Computed values

Na2TiSe3 in C2/m, monoclinic by r2SCAN, on the structure from r2SCAN+rVV10, of the electrons alone => refractive index n (r2SCAN) 3.026, Δn (r2SCAN) 0.839
LiMgPt in F-43m, cubic by GGA-PBE => mass per unit volume 6.52 g/cm3, energy above the convex hull of competing phases 228 meV/atom, cohesion energy 3.30 eV/atom, electronic density of states at the Fermi level N(EF) 0.51 per eV per atom
ErMgZn2 in Fm-3m, cubic by r²SCAN => atomic volume 19.0 Å3/atom
Rh2MnIn in Fm-3m, cubic by r²SCAN => largest local moment 4.03 Bohr magnetons, saturation magnetization 0.00 T, absolute value of the spin polarization at EF 0.0 %, ferromagnetic stabilization energy relative to the lowest competing magnetic order -14 meV per magnetic atom
ThO in Fm-3m, cubic by r²SCAN => mass per unit volume 12.55 g/cm3, energy above the convex hull of competing phases 336 meV/atom, cohesion energy 7.20 eV/atom, electronic density of states at the Fermi level N(EF) 0.39 per eV per atom
Al(SO4)(OH) in C2/c by r2SCAN+rVV10 => mass per unit volume 3.07 g/cm3, energy above the convex hull of competing phases -25 meV/atom, cohesion energy 4.98 eV/atom
NaAsSe2 in Pm, monoclinic by r2SCAN+rVV10 => atomic volume 24.8 Å3/atom; vs experiment: NaAsSe2 (Pc): volume = 25.47 Å³/atom (100 K, diffraction)
RbBaSb in P63/mmc, start: r²SCAN by G0W0@r2SCAN => smallest vertical quasi-particle gap at the G₀W₀ level with an r²SCAN reference 1.49 eV, Eg,dir − Eg (G0W0 on r2SCAN) 0.24 eV
Cs3SbSe3 in P2_13, cubic by GGA-PBEsol => theoretical band gap 2.24 eV
LaCuP2 in I4/mmm, tetragonal by r2SCAN+rVV10 => frequency of the lowest-lying optic mode at the zone centre -210 cm-1, frequency of the highest optical mode at q = 0 neglecting LO–TO splitting 305 cm-1
CaP2O6 in C2/c, monoclinic by r²SCAN (remark: without LO-TO splitting) => highest phonon wavenumber at q = 0 (without LO–TO splitting) 1322 cm-1
ThSn in Fm-3m, cubic by r2SCAN+rVV10 => theoretical band gap 0.00 eV
Li2TeO3 in Cmc2_1, orthorhombic by r2SCAN+rVV10 (remark: without LO-TO splitting) => highest phonon wavenumber at q = 0 (without LO–TO splitting) 741 cm-1
Sc7Zr3Si6 in P-62m, hexagonal by r2SCAN, from the Fermi surface => mean plasma energy ħω_p 1.28 eV
GdOsH8 in I4mm, tetragonal by r²SCAN => enthalpy of formation -0.23 eV/atom
LuAuO2 in R-3m, rhombohedral by r²SCAN => largest principal effective mass of holes 2.39 m_0, splitting between the top two valence bands at the VBM 0.84 eV, minimum CB to CB+1 separation ΔE_min around the CBM 2.86 eV, smallest energy separation to the next band among states near the valence band maximum 0.74 eV, splitting between the spin-up and spin-down conduction band minima 0.00 eV, energy separation between the VBM and the opposite-spin valence band edge 0.00 eV